Simulation summary

r²SCAN+rVV10 run on AuCs4HCl2 (P2/m, #10), S substituting for Cl (site 1 of 2), 1 of 8 replaced (remark: doubtful: it includes the strain energy of another functional's geometry) finished: ΔE_sub = 3.29 eV
MACE-MPA-0+D3(BJ) (machine-learned potential) run on magnesium metagermanate (P21/m, #11), 2D sheet, 1 layer thick finished: E_form = -2.27 eV/atom
r²SCAN+SOC run on MoNbTaP3 (Cm, #8), (010) face, 4.9 Å thick film finished: workfunction = 4.36 eV
r2SCAN run on InSbTe2 (P4/mmm), neutral Sb-on-In antisite, 32-atom cell finished: calculated E_LUMO − E_HOMO = 0.000 eV
rMS-RPBEl run on Ge2C (I41/amd, #141), (110) face, 3.7 Å thick film (remark: doubtful: it includes the strain energy of another functional's geometry) finished: surface energy per unit area = 1.34 J/m²
PBEsol run on ZnPt6La2, film, in (0001) orientation,, roughly 12 angstroms thick, using the ordered phase's crystallographic axes, outermost platinum atoms replaced by palladium finished: workfunction = 4.72 eV
r2SCAN run on Hf2N2O (C2/m, #12) finished: unit-cell edge length a = 13.59 Å, b = 3.239 Å, c-axis length = 8.124 Å, mass density = 11.36 g/cm³, mean nearest-neighbour distance = 2.114 Å, lattice parameter β (conventional cell) = 100.4 deg
r²SCAN+SOC run on GaAl2B2N5 (Imm2), (010) surface, 7.1 Å film finished: surface energy per unit area = 3.01 J/m²
HSEsol run on CuPS3 (P42/mnm, #136), Se substituting for S (2-fold site), 1 of 24 replaced finished: calculated largest spacing between adjacent energy levels near the Fermi level = 2.166 eV, calculated E_LUMO − E_HOMO = 2.166 eV; vs lab value: undoped CuPS3 (P42/mnm): band gap = 2.2 eV (298 K, UV-vis diffuse reflectance)
r²SCAN+rVV10 run on Mo2Zn3O9 (P21/m, #11), Ag substituting for Mo (site 2 of 2), 1 of 4 replaced finished: net spin magnetic moment per cell = 1 Bohr magnetons, largest local spin magnetic moment μ_spin = 0.379 Bohr magnetons
rev-vdW-DF2 run on MoWS2Te2 (Pm, #6) finished: optical transition energy (median) = 3.340 eV, hole effective mass (harmonic mean over directions) = 0.909 mₑ, shear modulus (VRH average) = 34.37 GPa, VRH Young's modulus = 84.36 GPa, Poisson's ratio from the Hill-averaged bulk and shear moduli = 0.227
PBEsol run on Pt7Sc3Si4 (P-1, #2), neutral Sc antisite on the Pt site (next to 2 Si), 28-atom supercell finished: electronic density of states near the Fermi level (within about 0.4 eV) = 0.490 states/eV per atom
PBEsol run on MoVSi (P-62m, #189) finished: atomic volume = 13.8 Å³ per atom
SCAN run on Al6GaAs6Sb (R3m, #160) finished: calculated largest spacing between adjacent energy levels near the Fermi level = 0.440 eV, calculated E_LUMO − E_HOMO = 0.440 eV
r2SCAN run on KLa2TaO6 (R3) finished: calculated largest spacing between adjacent energy levels near the Fermi level = 4.193 eV, calculated E_LUMO − E_HOMO = 4.193 eV
r2SCAN run on Ba2Au3AgGa4 (P-4m2) finished: electronic density of states near the Fermi level (within about 0.4 eV) = 0.514 states/eV per atom
PBEsol run on Al4GaBa2Si3 (P-4m2, #115), neutral Ba antisite on the Ga site, 40-atom supercell, referenced to the pure elements (remark: doubtful) finished: E_form = 3.20 eV
LDA run on Sn2TiS2Se4 (P-3m1, #164), P substituting for Se (next to 3 Ti), 1 of 16 replaced (remark: doubtful: the moment doesn't fit the electron count, so bands are partly filled on this k-mesh) finished: net spin magnetic moment per cell = 0.548 Bohr magnetons, largest local spin magnetic moment μ_spin = 0.054 Bohr magnetons
r²SCAN+D3(BJ)-ATM run on CuSr2P2O8 (C2/m, #12), (001) face, 6.3 Å thick film (remark: not the ground state) finished: electron affinity (EA) = 4.54 eV
r2SCAN run on Zr2HfAl4C6 (R-3m, #166), neutral Al antisite on the Hf site, 52-atom supercell finished: mean outward relaxation of the nearest neighbours around the defect = -0.009 Å, maximum host-atom displacement = 0.034 Å
HSE06 run on GaZnCa6 (I4/mmm, #139), (100) face, 13.1 Å thick film finished: electronic density of states near the Fermi level (within about 0.2 eV) = 0.674 states/eV per atom
MACE-MPA-0 (machine-learned potential) run on NbSc2LiN4 (Fmm2, #42), P substituting for N (next to 1 Li, 1 Nb and 4 Sc), 1 of 16 replaced finished: ΔE_sub = 3.04 eV
vdW-DF-cx run on AlGa7As8 (R3, #146) finished: calculated E_LUMO − E_HOMO = 0.000 eV
HSE06 run on Zn2Zr4S (C2/m, #12), (100) face, 8.9 Å thick film finished: workfunction = 3.63 eV